Formula, Symmetry, Method, Remark, Result, expt.
Rb2Te3, Pnma, HSE, -, theoretical least direct gap 1.63 eV, -
Cu2In2SeS3, C2, HSE, -, theoretical least direct gap 1.18 eV; density 4.95 g/cm³; energy above competing phases 4 meV/atom, "CuInS1.5Se0.5 (alloy, I-42d): band gap 1.3 eV (film, spray pyrolysis)"
BiYO3, R3c, HSE, -, theoretical least direct gap 4.70 eV; theoretical band gap with spin-orbit coupling 4.14 eV; density 7.03 g/cm³; energy above competing phases 64 meV/atom, "BiYO3 (defective fluorite-type cubic, Fm-3m): smallest direct gap 3.6 eV (film, spectroscopic ellipsometry and optical transmission)"
stannite-type ZnCu2SiTe4, -, HSE, -, theoretical least direct gap 1.16 eV; theoretical band gap with spin-orbit coupling 0.81 eV, "band gap 1.47 eV (stannite, 300 K, direct), band gap 1.47 eV (tetragonal)"
HfTiO4 (hafnium titanate), P2_12_12, HSE, -, theoretical least direct gap 4.38 eV; theoretical band gap with spin-orbit coupling 4.38 eV; density 7.19 g/cm³; energy above competing phases 56 meV/atom, "HfTiO4 (Pbcn): density 7.21 g/cm³; HfTiO4 (orthorhombic, Pbcn): optical gap 3.42 eV (nanostructure, nanocrystalline sputtered film, allowed indirect transition, optical transmission)"
Sr-åkermanite (strontium magnesium disilicate), P-42_1m, HSE, -, theoretical least direct gap 6.62 eV, -
VMg2O4, I4_1/amd, HSE, -, theoretical least direct gap 2.36 eV; density 3.78 g/cm³; energy above competing phases 70 meV/atom, "VMg2O4 (spinel, Fd-3m): density 3.66 g/cm³ (X-ray density)"
CdSiSb2, I-42d, HSE, -, theoretical least direct gap 0.94 eV, -
RhHoO3, Pnma, HSE, 4f levels left out, theoretical least direct gap 2.70 eV; theoretical band gap with spin-orbit coupling 2.68 eV, -
perovskite cesium calcium fluoride, -, HSE, -, theoretical least direct gap 9.25 eV; theoretical band gap with spin-orbit coupling 9.17 eV, -
NaInO2 (sodium indate), R-3m, HSE, -, theoretical least direct gap 3.67 eV, band gap 3.9 eV (powder)
GeSi2O6, C2, HSE, -, theoretical least direct gap 6.98 eV; theoretical band gap with spin-orbit coupling 6.81 eV, -